1. orthorhombic AgCaAlAs$_2$ [Pmmm, orthorhombic]: DFT-PBE calculated energy band gap 0.00 eV
2. Pd2Ru2GeSi [P-6m2]: DFT (LDA) calculated energy band gap 0.00 eV
3. triclinic InAl$_2$Sb$_3$ [P1, triclinic]: r2SCAN0 calculated energy band gap 2.41 eV
4. Co2GeSi [P21], +2.4% uniaxial strain along [001], other dimensions held: DFT-r2SCAN calculated energy band gap 0.00 eV
5. TaGaS2Se2 [#6]: PBE+D3(BJ) (remark: doubtful: the gap is so narrow that the bands may be crossed or inverted) calculated energy band gap 0.04 eV
6. trigonal MgZn$_3$O$_4$ [P3m1, trigonal], +2% biaxial strain in (0001), no Poisson relaxation: WC calculated energy band gap 1.04 eV; vs lab value: Mg0.25Zn0.75O (alloy, wurtzite, P63mc): band gap = 3.8 eV (film, 300 K, optical absorption)
7. trigonal ZrMoN$_2$ [P$\bar{3}$m1, trigonal], uniaxially strained by +1% along [1$\bar{1}$00]: DFT (LDA) calculated energy band gap 0.00 eV
8. orthorhombic LaScO3 [Pnma], +3% uniaxial strain along [001]: DFT-HSE06 calculated energy band gap 5.71 eV; vs lab value: unstrained LaScO3 (Pnma): band gap = 6.0 eV (onset of optical conductivity)
9. AlBN2 [P3m1], -3% biaxial strain in the (0001) plane: GW (G0W0 from PBE) calculated energy band gap 4.80 eV
10. rhombohedral WSTe [R3m, rhombohedral]: r2SCAN+rVV10 (remark: doubtful: the gap is so narrow that the bands may be crossed or inverted) calculated energy band gap 0.05 eV
11. ZrWC2 [P-6m2], +2.4% uniaxial strain along [1-100]: PW91 calculated energy band gap 0.00 eV
12. orthorhombic MgZnSeTe [Pmm2, orthorhombic], +1.5% (001) biaxial strain: DFT-r2SCAN calculated energy band gap 1.83 eV
13. tetragonal GeWO$_5$ [I4mm, tetragonal]: HSE06@PBE calculated energy band gap 3.71 eV
14. simple cubic silicon: r2SCAN+D3(BJ) calculated energy band gap 0.00 eV; vs lab value: Si (phase not stated): band gap = 1.12 eV (indirect, intrinsic)
15. monoclinic ZrTa$_2$C$_3$ [C2/c, monoclinic]: DFT-PBE calculated energy band gap 0.00 eV
16. Mn2SeTe [P2/m], -3% uniaxial strain along [001]: PBEsol+U calculated energy band gap 0.60 eV; vs lab value: Mn2SeTe (alloy, P63mc): band gap = 2.7 eV (film, UV-visible optical transmission)